DFT results

Task: estimate the r²SCAN result for tetragonal neodymium ruthenium osmium phosphide (Nd<sub>3</sub>Ru<sub>4</sub>Os<sub>2</sub>P<sub>6</sub>) in I4/mmm.
Answer: formation energy -0.99 eV/atom

Q: What does r²SCAN give for BaCdPb in P63/mmc?
A: The shear modulus is 23 GPa and the Young's modulus is 54 GPa.

Q: What does HSE06 give for hexagonal LuZnPSe in P6<sub>3</sub>mc?
A: The calculated band gap is 1.52 eV.

Q: What does r²SCAN give for tetragonal barium lead cobalt oxide (BaPb<sub>2</sub>CoO<sub>5</sub>) in I4/mcm?
A: The largest atomic moment is 2.86 μB, the magnetisation is 0.00 T and the lead of parallel spins over the best other order is -34 meV per magnetic atom.

Q: What does r²SCAN give for rhombohedral Al<sub>3</sub>Cr<sub>3</sub>P<sub>2</sub>Te<sub>6</sub> in R-3m?
A: The magnetic moment is 0.00 μB/atom.

Task: estimate the PBE result for monoclinic lead sulfide (PbS) in Pm.
Answer: volume 47.8 Å³/atom
Experiment gives PbS (Fm-3m) a volume of 25.86 Å³/atom (120 K, diffraction).

Q: What does r2SCAN+rVV10 give for tetragonal ordered Ta<sub>0.5</sub>Nb<sub>1.5</sub>S in P4mm?
A: The volume is 17.0 Å³/atom.

Q: What does r²SCAN give for orthorhombic manganese cobalt arsenide (MnCo<sub>2</sub>As) in Cmcm?
A: The largest atomic moment is 3.82 μB, the magnetisation is 0.00 T, the size of the spin polarisation at Fermi level is 0.0 % and the lead of parallel spins over the best other order is -23 meV per magnetic atom.

Q: What does HSE06 give for orthorhombic magnesium titanium oxide (Mg<sub>2</sub>TiO<sub>4</sub>) in Imma?
A: The volume is 10.7 Å³/atom.

Q: What does r²SCAN give for MoTcFeB2 in Cmmm?
A: The lead of the best altermagnetic order over the best other is 70.4 meV per magnetic atom, the mean altermagnetic splitting is 0.088 eV, the largest altermagnetic splitting is 0.67 eV and the spin polarisation of a current along its best direction is 7 %.

Task: estimate the r²SCAN result for tetragonal MnGeTeO<sub>6</sub> in P4<sub>2</sub>nm.
Answer: calculated band gap 0.00 eV

Task: estimate the PBE result for hexagonal lithium manganese germanide (LiMn<sub>6</sub>Ge<sub>6</sub>) in P6/mmm.
Answer: volume 14.2 Å³/atom